Simulation summary

## Li2NbBiO6 (space group R-3), +3% biaxial strain in the (0001) plane
r2SCAN results
calculated band gap: 1.3 eV

## ordered Mg0.5Zn0.5O (space group Pm), biaxially strained by -1.5% in the (001) plane
LDA results
calculated band gap: 1.8 eV
expt.: Mg0.5Zn0.5O (alloy): band gap 4.5 eV (film, metastable solid solution)

## Cs6ZnSnTe6 (space group Cm)
PBEsol results
calculated band gap: 1.1 eV

## ZrNb2Si3O12 (space group P1)
HSE03 results
calculated band gap: 1.7 eV

## RbLaS2 (space group R-3m)
rev-vdW-DF2 results
calculated band gap: 2.6 eV
expt.: RbLaS2 (R-3m): optical gap 3.84 eV (at room temperature, from photoluminescence excitation spectra, on an Eu-doped single crystal)

## SiGeO4 (space group I41md)
HSE06@PBE results
calculated band gap: 5.0 eV

## TaNbC (space group P3m1), +1.5% biaxial strain in the (0001) plane
LDA results
calculated band gap: 0.0 eV

## ordered CdS0.5Se0.5 (space group Cm), biaxially strained by -0.5% in the (100) plane
PBE0 results
calculated band gap: 2.4 eV

## GaYN2 (space group R3m)
GW (G0W0@PBE) results
calculated band gap: 1.9 eV

## Ta2O5 (space group Cmmm), -1.5% strain applied along the [010] axis
PBE0@PBE results
calculated band gap: 4.6 eV
expt.: unstrained Ta2O5 (phase not stated): band gap 4.2 eV (300 K)

## L10 NiFe (space group P4/mmm), +3% uniaxial strain along [001]
LDA results
calculated band gap: 0.0 eV

## TaNbO5 (space group P2/m), biaxially strained by -0.5% in the (010) plane
PBEsol results
calculated band gap: 1.8 eV

## ZrTaMn (space group Imma)
PBEsol results
calculated band gap: 0.0 eV

## ordered CdSe0.5Te0.5 (space group P3m1)
r2SCAN results
calculated band gap: 0.7 eV

## ZrNbN2 (space group Pmm2), same cell size and shape as TaNbN2
revPBE results
calculated band gap: 0.0 eV

## CdMnTe2 (space group I-42d)
LDA results
remark: not the ground state
calculated band gap: 0.2 eV
expt.: CdMnTe2 (alloy, F-43m): band gap 2.1 eV (293 K, optical absorption edge)

## ordered Sn0.125Si0.875 (space group Amm2)
PBEsol results
remark: doubtful: the gap is so narrow that the bands may be crossed or inverted
calculated band gap: 0.1 eV

## YPdZnAl (space group F-43m)
r2SCAN results
calculated band gap: 0.0 eV

## Sr3CaHF7 (space group Amm2)
HSE06@PBE results
calculated band gap: 6.2 eV

## InGaAlN3 (space group P3m1), uniaxially strained by +2.4% along [0001], zero transverse strain
HSE06@PBE results
calculated band gap: 1.7 eV

## Te6O11Br2 (space group Cmcm), +1.5% shear strain between [001] and [010]
PBE results
calculated band gap: 2.5 eV

## Zr2Si3C3Sn2 (space group P3m1)
PW91 results
calculated band gap: 0.0 eV

## Cu5Co3 (space group Im-3m)
r2SCAN+rVV10 results
calculated band gap: 0.0 eV

## Ge8SSe3Te4 (space group Pm), +1.6% strain applied along the [010] axis
HSE06@PBE results
calculated band gap: 0.7 eV

## La2ScAl3O9 (space group P-3m1), on the lattice of La2YAl3O9
r2SCAN+rVV10 results
calculated band gap: 2.4 eV

## ScIn2GaN4 (space group Cm)
LDA results
calculated band gap: 0.8 eV

## Ti2IrNiSi2 (space group P2_1/m), +1.5% strain applied along the [001] axis
LDA results
calculated band gap: 0.0 eV

## LuSnPBr (space group R3m), -0.75% strain applied along the [0001] axis
rVV10 results
calculated band gap: 0.0 eV

## AgInGe2O6 (space group R-3)
HSE06 results
calculated band gap: 2.8 eV

## alumotantite (AlTaO4), biaxially strained by +1.6% in the (010) plane
HSE06 results
calculated band gap: 4.9 eV

## HgO (space group P3221), +1.5% biaxial strain in the (0001) plane, other dimensions held
GW (G0W0@PBE) results
calculated band gap: 2.3 eV
expt.: unstrained HgO (montroydite, Pnma): band gap 1.9 eV

## CrVO4-type PVO4, ferromagnetic
PBE results
calculated band gap: 0.0 eV